KYP4O12 (C2/c): theory against experiment

Volume. Calculations give 12.64 Å³/atom with r2SCAN+rVV10 and 13.04 Å³/atom with DFT (r2SCAN). Measurements give 12.97 Å³/atom (293 K, diffraction).